Simulation summary

| Compound | Symmetry | System | Theory | Remark | V/N [Å³ per atom] | measured |
|---|---|---|---|---|---|---|
| orthorhombic ordered Sn0.5Ge0.5O2 | Cmmm | (001)-plane biaxial strain: -2% | PET-OMat-S (machine-learned potential) | - | 11 | - |
| tetragonal ordered Nb0.4Ta0.6 | I4/mmm | - | optB88-vdW | - | 18 | - |
| cubic manganese metal | Im-3m | - | DFT (r2SCAN) | not the ground state | 11 | Mn (I-43m): volume 12.20 Å³/atom (diffraction) |
| hexagonal Zn2AsI | P-6m2 | - | DFT (PBE) | - | 23 | - |
| tetragonal Nb2Ta3Hf2C7 | I4mm | - | DFT (PBEsol) | - | 11 | - |
| In2Ge2O7 | Fd-3m | at 4.5 GPa | revPBE+D3(BJ) | - | 11 | In2Ge2O7 (C2/m) at ambient pressure: volume 12.54 Å³/atom (diffraction) |
| tetragonal PbSn3Se2Te2 | I4/mmm | - | MACE-MPA-0 (machine-learned potential) | - | 31 | - |
| Cs2LiInCl6 | P4/mmm | +1.2% uniaxial strain along [110] | PET-MAD-S 1.6+D3(BJ) (machine-learned potential) | - | 28 | unstrained Cs2LiInCl6 (R-3m): volume 28.02 Å³/atom (diffraction) |
| KScZr2O6 | Amm2 | at 4 GPa | MACE-MPA-0 (machine-learned potential) | - | 14 | - |
| rhombohedral Al2CS | R-3m | uniaxial [1-100] strain of -0.5% | SevenNet-l3i5 (machine-learned potential) | - | 13 | - |
| maricite sodium manganese(II) phosphate | - | (100)-plane biaxial strain: -1.5% | CHGNet 0.3.0 (machine-learned potential) | not the ground state | 12 | unstrained NaMnPO4 (Pnma): volume 11.46 Å³/atom (diffraction) |
| C54 TiSi2 | Fddd | -2.4% biaxial strain in the (010) plane | PET-MAD-S 1.6 (machine-learned potential) | - | 13 | unstrained TiSi2 (Fddd): volume 14.14 Å³/atom (diffraction) |
| cubic MoKCsF6 | F-43m | uniaxial [111] strain of +1.6% | PET-OMat-S (machine-learned potential) | - | 21 | - |
| tetragonal SnCdSSe | P4/mmm | external pressure of 4 GPa | SevenNet-0 (machine-learned potential) | - | 23 | - |
| LaSiGeTaO8 | I-4m2 | +1.5% biaxial strain in the (100) plane | DFT (PBE) | - | 13 | - |
| trigonal Cu5Mo2Ti3 | P3m1 | external pressure of 10 GPa | PET-OMat-S (machine-learned potential) | - | 13 | - |
| Sn3S2Se4 | P-3m1 | P-3m1 order with 33% unlike pairs | PET-OMat-S+D3(BJ) (machine-learned potential) | - | 25 | - |
| Pd2Co6GeSi7 | Pm | - | DFT (PBEsol) | - | 12 | - |
| tetragonal ordered Sc0.25Ga0.5Al0.25N | P-42m | - | DFT (PBEsol) | - | 12 | - |
| monoclinic ordered Ge1.5Si1.5N4 | C2 | - | DFT (PBEsol) | - | 10 | - |
| Ti2PbC | P63/mmc | - | DFT (PBEsol) | - | 15 | - |
| trigonal praseodymium sesquioxide | P-3m1 | - | DFT (PBEsol) | - | 15 | Pr2O3 (P321): volume 15.40 Å³/atom (diffraction) |
| wurtzite zinc(II) oxide | P6_3mc | uniaxial [1-100] strain of +2% | SevenNet-l3i5 (machine-learned potential) | - | 12 | unstrained ZnO (P63mc): volume 11.80 Å³/atom (diffraction) |
| cubic Ga12CoTb4 | Im-3m | - | DFT (PBE) | - | 19 | - |
| rhombohedral Li2GeMoO6 | R-3 | external pressure of 4 GPa | DFT (r2SCAN) | - | 9 | - |
| rhombohedral Zr4CN3 | R-3m | (0001)-plane biaxial strain: -2.4% | PET-OMat-S (machine-learned potential) | - | 12 | - |
| L12 Au3Pt | - | - | DFT (PBE) | - | 18 | - |
| orthorhombic HgNa2GeO4 | Pmm2 | external pressure of 3 GPa | DFT (PBE) | - | 12 | - |
| monoclinic ordered Sn0.25Si0.75O2 | C2 | (001)-plane biaxial strain: +1.5% | MACE-MPA-0 (machine-learned potential) | - | 17 | - |
| orthorhombic NbPb2ScO6 | Pmm2 | uniaxial [010] strain of -0.8% | TPSS | - | 14 | - |
| chalcopyrite copper gallium selenide | - | uniaxial [001] strain of -1% | PBE+D3(BJ) | - | 22 | unstrained CuGaSe2 (I-42d): volume 21.76 Å³/atom (293 K, diffraction) |
| orthorhombic zirconium(IV) selenide | Pca2_1 | - | DFT (PBEsol) | - | 22 | - |